First-principles data

Compound	Space group	System	Method	Remark	Result	observed
O8 Ta1 V3	Cmmm, No. 65	-1.6% (100) biaxial strain	DFT (PBE)	-	total magnetic moment per atom 0.3 Bohr magnetons per atom	-
Au4Ga7Al	Amm2	-	DFT (PBEsol)	-	DOS within ~0.4 eV of EF 0.284 states/eV per atom	-
Se4 Sn1 Zr1	-	2D sheet	RPBE+SOC	-	DOS within ~0.2 eV of EF 0.192 states/eV per atom	-
Ge1 Hf1 O4	Cmmm, No. 65	-	DFT (PBEsol)	without LO-TO splitting	top zone-centre optical mode 800 cm⁻¹	-
Ga1 In2 Li4 Sb1	R-3m, No. 166	-	DFT (PBEsol)	-	DOS within ~0.2 eV of EF 0.312 states/eV per atom	-
Ga1 In2 Sb3	P3m1, No. 156	-	SevenNet-l3i5 (machine-learned potential)	-	B0 35 GPa	-
Ba1 O6 Pb1 Ru2	I-42m, No. 121	-	DFT (PBEsol)	doubtful: it includes the strain energy of another functional's geometry	ΔEf -1.4 eV per atom	-
In2 N5 Sc2 Y1	Immm, No. 71	-1% (100) biaxial strain	MACE-MPA-0 (machine-learned potential)	-	V/N 13 Å³/atom	-
PtNi3Si4	Pm	at 5 GPa	DFT-LDA	-	V/N 12 Å³/atom	-
ordered NaTa0.5Nb0.5O3	R3, No. 146	-	DFT (PBE)	-	B0 78 GPa	-
Ti2CSi	R-3m	-	DFT (PBEsol)	-	V/N 13 Å³/atom	-
ordered Ba0.25Ca0.75O	C2/m, No. 12	-	revTPSS	doubtful: it includes the strain energy of another functional's geometry	ΔEf -2.8 eV per atom	-
NiAs-type SnCu	-	-	DFT (PBE)	-	DOS within ~0.2 eV of EF 0.343 states/eV per atom; mean magnitude of the group velocity on the Fermi surface 11.45 10⁵ m/s	-
As1 Au1 Li2	Fm-3m, No. 225	-	PBE+D4	-	V/N 15 Å³/atom	-
B2NP	P-4m2	-	HSE03	-	theoretical band gap 1.1 eV	-
C2 Mo1 Si1	P63mc, No. 186	+1% (0001) biaxial strain	DFT-LDA	-	DOS within ~0.2 eV of EF 0.344 states/eV per atom	-
O5 Ta1 V1	P21/m, No. 11	[100] axis strained uniaxially by -1%	PET-OMat-S (machine-learned potential)	-	V/N 13 Å³/atom	unstrained O5 Ta1 V1 (Pnma): volume = 16.19 Å³/atom (diffraction)
Cs2InScBr6	Fm-3m	-	rev-vdW-DF2	-	theoretical band gap 2.1 eV	-
PbCdSiTe4	R3m	-	SevenNet-l3i5 (machine-learned potential)	-	B0 36 GPa	-
Co1 Pd2 Pt1	Cm, No. 8	cell parameters taken from CoPd2Ni	DFT (PBE)	-	total magnetic moment per atom 0.7 Bohr magnetons per atom	-
ordered Mg0.25Zn0.75O	Amm2, No. 38	[010] axis strained uniaxially by -2%	rigid-ion Morse (force field)	-	V/N 12 Å³/atom	-
Cd3 Se2 Sn1 Te2	P4mm, No. 99	[110] axis strained uniaxially by +1.6%	rev-vdW-DF2	-	DOS within ~0.2 eV of EF 0.263 states/eV per atom; total energy per atom referenced to zero strain 1.479 meV atom⁻¹; uniaxial normal stress (compression negative) 1.238 GPa	-
Cu1 La1 Mo2 O6	P4/mmm, No. 123	-	DFT (PBE)	-	theoretical band gap 0.0 eV	-
Ge1 S4 Sb2	I-4m2, No. 119	-	DFT (PBEsol)	-	density ρ 4.720 g/cm^3; average nearest-neighbor distance 2.675 Å; a-axis length 5.407 Å; lattice constant c 10.69 Å; mean first-shell distance ⟨R⟩ for the S site 2.696 Å	-
H1 Li1 O1	P4/nmm, No. 129	-1% (001) biaxial strain	PBE+D3(BJ)	without LO-TO splitting	top zone-centre optical mode 3785 cm⁻¹	unstrained H1 Li1 O1 (P4/nmm): highest zone-centre phonon = 3678 cm⁻¹ (powder, infrared absorption)
ordered In0.6Al0.4As	R3m, No. 160	-	optB86b-vdW	-	theoretical minimum direct band gap 0.177 eV	-
Co3 Fe4 Mn1	Pm, No. 6	[001] axis strained uniaxially by -0.5%	PET-OMat-S (machine-learned potential)	-	total energy per atom referenced to zero strain 0.245 meV atom⁻¹; uniaxial normal stress (compression negative) -1.376 GPa	-
Ga1 N2 Y1	P3m1, No. 156	-	MACE-MPA-0 (machine-learned potential)	-	ΔEf -0.8 eV per atom	-
ordered Sc0.5Ga0.5N	P3m1, No. 156	[11-20], [0001] shear strain component = +5.4%	SevenNet-l3i5 (machine-learned potential)	-	total energy per atom referenced to zero strain 5.633 meV atom⁻¹; stress in shear 2.532 GPa	-
Hf1 S1 Se1	P3m1, No. 156	-	r2SCAN+D3(BJ)	-	elastic constant C13 8.29 GPa; elastic constant C33 37.11 GPa; elastic constant C44 10.33 GPa; νH 0.217	-
ordered PbZr0.5Ti0.5O3	R3m, No. 160	-	r2SCAN meta-GGA	doubtful: it includes the strain energy of another functional's geometry	energy difference ΔE with respect to the P4/mmm phase -47.94 meV atom⁻¹	-
cubic PbHfO3	-	-	LAK	-	B0 177 GPa	PbHfO3 (orthorhombic perovskite, Pbam): bulk modulus = 142 GPa